1. LuAg4 in I4/m, no. 87: r2SCAN meta-GGA volume 18.6 Å3/atom; vs observed: volume 18.50 Å³/atom (diffraction)